DFT results

With BEEF-vdW, we obtain for perovskite RbUO3 a largest atomic spin magnetic moment of 1.068 Bohr magnetons. As measured, it has an ordered moment of 0.2 μB (for U, low-temperature neutron powder diffraction).
With AM05, we obtain for monoclinic CdHg3Ge2Te8 in C2 a hole effective mass mh* harmonically averaged over directions of 0.198 m_0.
Calculations on the (11-20) surface of InAl3P2Sb2 in R3m (6.3 Å film) with N12-SX yield an electron affinity χ of 4.64 eV.
With PBEsol, we obtain for monoclinic FeTa2O6 in C2/m a formation energy per atom of -2.37 eV per atom.
Calculations on a neutral O interstitial in NbFeB4 in P6/mmm (24-atom cell) with HSEsol yield a DOS within ~0.4 eV of EF of 0.190 states/eV per atom.
Calculations on a (1 1 1)-oriented cubic ordered Mg2Si0.25Sn0.75 surface in Pm-3m (3.8 Å film) with evGW0@r2SCAN yield a calculated band-gap energy of 1.30 eV.
With HSE06, we obtain for a (010) surface slab of TaWMo2 (about 9 Å thick (on the ordered crystal's own axes), with Nb for the outermost Mo) a workfunction of 4.78 eV.
Calculations on a (0001)-oriented hexagonal Ir surface in P63/mmc (4.4 Å film) with MEAM (force field) yield a surface energy γ of 2.79 J/m^2.
With PBEsol, we obtain for a neutral Br interstitial in Cs2NaAsBr6 in Fm-3m (30-atom cell, from the pure elements) a formation enthalpy of 0.98 eV.
Calculations on a (1 0 0)-oriented tetragonal NpFe2Ge2 surface in I4/mmm (4.0 Å film) with PBEsol+SOC (remark: doubtful) yield a workfunction of 4.39 eV.
Calculations on the (11-20) surface of BaSbAs in P3m1 (9.6 Å film) with HSE06 yield a workfunction of 3.51 eV.
With r2SCAN, we obtain for a (1 0 0)-oriented tetragonal ScZn2Ga2 surface in I4/mmm (3.9 Å film) a workfunction of 4.03 eV.
Calculations on the (110) surface of YAg2In in Fm-3m (9.7 Å film) with HSE06 yield a DOS within ~0.2 eV of EF of 0.449 states/eV per atom.
With MS-PBEl, we obtain for Va_{Ba}^{×} (site 1 of 3) in monoclinic Ba7Au2In2 in C2/m (33-atom cell, from the pure elements) (remark: doubtful: it includes the strain energy of another functional's geometry) a formation enthalpy of 1.37 eV.
With r2SCAN, we obtain for a (010) surface slab of MoPt5 (about 12 Å thick, with Ni for the outermost Pt) a calculated band-gap energy of 0.00 eV.
With PBEsol, we obtain for rhombohedral BaOsF6 in R-3m a formation energy per atom of -2.52 eV per atom.
Calculations on monoclinic Zr5NbC5 in C2/m with vdW-DF2 yield a DOS within ~0.4 eV of EF of 0.349 states/eV per atom.
With MS0, we obtain for HfSn7B4N4 in Cm a DOS within ~0.4 eV of EF of 0.256 states/eV per atom.
Calculations on the (010) surface of AuAlS2 in P2/c (7.1 Å film) with r2SCAN+rVV10 yield an ionization energy of 5.47 eV.
With LDA, we obtain for a (1 1 0)-oriented orthorhombic NpSb2 surface in Cmce (8.6 Å film) (remark: doubtful: it includes the strain energy of another functional's geometry) a surface energy γ of 0.90 J/m^2.
With PET-MAD-S 1.6 (machine-learned potential), we obtain for Va_{Sn}^{×} (site 3 of 3) in monoclinic Sn4Ge4SSe7 in Pm (32-atom cell, from the pure elements) (remark: doubtful: it includes the strain energy of another functional's geometry) a formation enthalpy of 1.49 eV.
With rev-vdW-DF2, we obtain for a (1 1 0)-oriented tetragonal Sc4Pd5Ag surface in P4/mmm (7.0 Å film) a workfunction of 4.05 eV.
Calculations on In_{Ga} in monoclinic La5Ga2 in C2/c (1 in 8) with r2SCAN (remark: doubtful: the cells may differ in a second way, such as a distortion that only some of them made, so their differences needn't come from the stated change) yield a lattice parameter along the a axis of 10.65 Å, a lattice constant b of 15.42 Å and a lattice parameter c of 6.837 Å.
With PBEsol, we obtain for a (1 1 0)-oriented cubic TiVMoCo surface in F-43m (8.4 Å film) a workfunction of 4.65 eV.